orthorhombic ordered Hg0.5Cd0.5S0.5Se0.5 in Pmm2, same cell size and shape as HgZnSSe
functional: SevenNet-0 (machine-learned potential)
remark: without LO-TO splitting
top zone-centre optical mode: 277 cm^-1

WFeCo2P2 in Pmc21
functional: MACE-MPA-0 (machine-learned potential)
remark: without LO-TO splitting
top zone-centre optical mode: 421 cm^-1

cubic potassium molybdate (K2MoO4) in Fd-3m
functional: GGA-PBEsol
remark: without LO-TO splitting
top zone-centre optical mode: 885 cm^-1

rhombohedral tin triphosphide (SnP3) in R-3m, uniaxial strain ε = +4.5% along [0001]
functional: PET-OMat-S (machine-learned potential)
remark: without LO-TO splitting
top zone-centre optical mode: 403 cm^-1

ZnO in P42/mnm
functional: GGA-PBE
remark: without LO-TO splitting
top zone-centre optical mode: 550 cm^-1
experimental value: ZnO (P63mc): highest zone-centre phonon 552 cm⁻¹ (the silent B1 mode, at 10 K, by inelastic neutron scattering, on a single crystal)

PtAu in P4/mmm, +0.5% biaxial strain in the (110) plane
functional: GGA-PBE
remark: without LO-TO splitting
top zone-centre optical mode: 162 cm^-1

BaB6 in Pm-3m, -3.6% biaxial strain in the (110) plane, other dimensions held
functional: PBE+D3(BJ)
remark: without LO-TO splitting
top zone-centre optical mode: 1239 cm^-1

hexagonal gallium antimonide (GaSb) in P6_3mc, same cell size and shape as InSb
functional: GGA-PBE
remark: without LO-TO splitting
top zone-centre optical mode: 162 cm^-1
experimental value: GaSb (F-43m): highest zone-centre phonon 226 cm⁻¹ (by Raman scattering, on a bulk sample)

In2GaP3 in I-4m2
functional: LDA
remark: without LO-TO splitting
top zone-centre optical mode: 351 cm^-1

orthorhombic Os-Pt compound OsPt2 in Immm
functional: GGA-PBE
remark: without LO-TO splitting
top zone-centre optical mode: 167 cm^-1

orthorhombic W-Mo-Ir-Pt compound WMoIrPt in Pmm2
functional: GGA-PBE
remark: without LO-TO splitting
top zone-centre optical mode: 229 cm^-1

cubic ordered In0.75Ga0.25P in P-43m
functional: GGA-PBEsol
remark: without LO-TO splitting
top zone-centre optical mode: 327 cm^-1

cubic RuNiSi (ruthenium nickel silicide) in F-43m
functional: PET-OMat-S (machine-learned potential)
remark: without LO-TO splitting
top zone-centre optical mode: 276 cm^-1

NbW3Se8 in Pmm2
functional: GFN1-xTB (tight binding)
remark: without LO-TO splitting
top zone-centre optical mode: 303 cm^-1

zinc telluride (ZnTe), +1.5% biaxial strain parallel to (110)
functional: GGA-PBE
remark: without LO-TO splitting
top zone-centre optical mode: 166 cm^-1
experimental value: unstrained ZnTe (zinc blende, F-43m): highest zone-centre phonon 177 cm⁻¹ (single crystal, 300 K, off-resonance Raman)

tetragonal perovskite barium titanate, +1.5% biaxial (001) strain at constant perpendicular cell length
functional: PET-OMAD-S (machine-learned potential)
remark: without LO-TO splitting
top zone-centre optical mode: 520 cm^-1
experimental value: unstrained BaTiO3 (P4mm): highest zone-centre phonon 515 cm⁻¹ (single crystal, Raman)